Calculated properties

With PBEsol, we obtain for rhombohedral nickel monosulfide(11-20) (thickness t = 9.4 Å) a density of states within about 0.2 eV of the Fermi level of 0.547 states/eV per atom.
With SG4, we obtain for the neutral In_Nb defect in Nb2In [I4/mmm] (27-atom simulation cell) a density of states within about 0.4 eV of the Fermi level of 0.814 states/eV per atom.
With HSE06, we obtain for AgZnPS4 [I-4] a computed band gap of 3.6 eV. As measured, AgZnPS4 (Pna21) has a band gap of 2.76 eV (powder, optical gap).
With r²SCAN+D3(BJ), we obtain for the neutral V_Zr defect (site 1 of 3) in HfZr3S7Se [P3m1] (36-atom simulation cell) a mean outward shift of the defect site's first shell of neighbours of -0.241 Å and a largest shift of a host atom of 1.031 Å.
With r²SCAN+SOC, we obtain for the neutral Mg_i defect in MgZr6Bi2 [P31m] (supercell size: 27 atoms, reference: pure elements) (remark: doubtful: it includes the strain energy of another functional's geometry) a defect formation energy of 3.1 eV.
Calculations on Rb2Cu2ZrS4(010) [C2/m] (thickness t = 7.6 Å) with r2SCAN yield an ionization potential of 4.2 eV.
With B1WC, we obtain for Mg5Zn3O8 [P2/m] a computed widest gap near the Fermi level of 4.467 eV and a computed gap between filled and empty levels of 4.467 eV.
Calculations on the Pt_Ni defect in Ir2NiCu2Al3 [Cmm2] (substituted fraction x = 1/4) with GAM yield a density of states within about 0.4 eV of the Fermi level of 0.490 states/eV per atom.
Calculations on YScCS(11-20) [R3m] (thickness t = 8.9 Å) with WC yield a density of states within about 0.2 eV of the Fermi level of 0.207 states/eV per atom.
With HSE06, we obtain for a neutral Mn vacancy in MgAg2MnO4 [P2/m] (32-atom cell) (remark: doubtful) a computed widest gap near the Fermi level of 1.170 eV, a computed gap between filled and empty levels of 0.000 eV, a net spin moment of the cell of 5 μB and a largest spin moment on one atom of 3.015 μB.
Calculations on V3W3N4 [P4mm] with MS-B86bl (remark: doubtful: it includes the strain energy of another functional's geometry) yield an energy of formation of -0.5 eV per atom.
With HSE06, we obtain for Ba2SiO2S2 [P21/m] a volume of 22 Å³ per atom.
With vdW-DF-cx, we obtain for the S_N defect (site 1 of 2) in In4N2PAs [P1] (substituted fraction x = 1/8) (remark: doubtful: it includes the strain energy of another functional's geometry) a substitution energy of -1.9 eV.
With HSEsol, we obtain for Sc5CO5(100) [C2/m] (thickness t = 9.4 Å) a work function of 2.0 eV.
Calculations on PdNiSn2 [P-3m1] with PBEsol yield a computed band gap of 0.0 eV.
With r²SCAN+D3(BJ), we obtain for the B_O defect in anti-CdI2-type dititanium oxide [P-3m1] (substituted fraction x = 1/9) a substitution energy of 4.9 eV.
Calculations on the Pt_Pd defect (site 2 of 2) in Pd2NiAg3Sn2 [Pm] (substituted fraction x = 1/8) with HSE06 yield a density of states within about 0.4 eV of the Fermi level of 0.337 states/eV per atom.
Calculations on the (100) surface of HfNiSi3 [Cmmm] (5.8 Å film) with HSE06 yield a density of states within about 0.2 eV of the Fermi level of 0.347 states/eV per atom.
Calculations on a slab model of the (100) surface of TiCo2Al (slab thickness of about 9 Å, surface indexed in the ordered cell) with PBEsol yield a lattice constant a of 3.780 Å, a lattice constant b of 8.229 Å, a mean distance to the nearest neighbour of 2.401 Å and a height between the outermost atoms of 7.924 Å.
Calculations on the Sn_Zn defect in Ni9ZnSb2 [P4/mmm] (substituted fraction x = 1/4) with PET-OMat-S (machine-learned potential) yield a substitution energy of -0.2 eV.
Calculations on the Ta_Cr defect in chromium pentafluoride [Pbcm] (substituted fraction x = 1/4) with rVV10 yield a substitution energy of -5.8 eV.
Calculations on the neutral V_Ga defect (4-fold site) in Sr2Zn4Ga3Ge [C222] (30-atom simulation cell) with r2SCAN yield a mean outward shift of the defect site's first shell of neighbours of 0.014 Å and a largest shift of a host atom of 0.151 Å.
With HISS, we obtain for the Se_S defect (site 2 of 2) in a sheet of W3MoS4Te4 (substituted fraction x = 1/12) a computed widest gap near the Fermi level of 1.915 eV and a computed gap between filled and empty levels of 1.915 eV.
With PBEsol, we obtain for U4N4ICl3 [I4mm] a net moment of 0.7 μB per atom.